[MACE-MPA-0 (machine-learned potential)] CeIrSi3 (cerium iridium silicide) (I4mm): V/N = 17.6 Å3/atom
[HSE06@PBE] 3R-MoSSe (R3m), -1% biaxial strain in the (0001) plane: calculated band-gap energy = 1.15 eV; vs lab value: MoSSe (Janus 1H monolayer, P3m1): optical gap 1.75 eV (monolayer, 77 K, photoluminescence)
[PET-MAD-S 1.6 (machine-learned potential)] CN2Nb2Ta (C2): formation energy from the elements = -1.10 eV per atom
[PBEsol] Mn3InC (Pm-3m), spins ferromagnetic: V/N = 11.5 Å3/atom
[HSE06@PBE] LiC (lithium carbide) (I4_1/acd): calculated band-gap energy = 4.49 eV
[PBE] Hf5ZrN6 (hafnium zirconium nitride) (P-6m2), biaxial ε_∥ = -3.6%, (11-20) plane: calculated band-gap energy = 0.00 eV
[PBE+D3(BJ)] AsCd2I (P3m1) (remark: doubtful: the k-mesh, or the interpolation on it, may be too coarse): S-wave velocity of the polycrystalline material = 0.994 km/s, Θ_D (elastic) = 104.4 K
[PBE] As4Ga3In2N (R3m): formation energy from the elements = -0.08 eV per atom
[PBE] cubic indium mononitride, +3% [110] uniaxial strain, lateral dimensions fixed (remark: without LO-TO splitting): top zone-centre optical mode = 423 cm^-1; vs lab value: InN (F-43m): highest zone-centre phonon 457 cm⁻¹ (film, Raman scattering)
[PBE+D3(BJ)] ordered Al0.5In1.5NAs (Pm), uniaxial [100] strain of -2.25%: V/N = 19.1 Å3/atom
[SevenNet-l3i5 (machine-learned potential)] Al4CHf8N3 (P-3m1): softest optical mode frequency at q = 0 (negative if unstable) = 29.41 cm^-1
[PBE] 3C-SiC (F-43m), at 4 GPa: average high-frequency dielectric constant = 6.954, mean long-wavelength refractive index = 2.637, birefringence Δn (n_e − n_o) = 0.000; vs lab value: SiC (3C, F-43m) at ambient pressure: electronic permittivity 6.5, refractive index 2.64 (at 620 nm, 293 K); SiC (phase not stated) at ambient pressure: size of the birefringence 0.043 (single crystal, at 589 nm)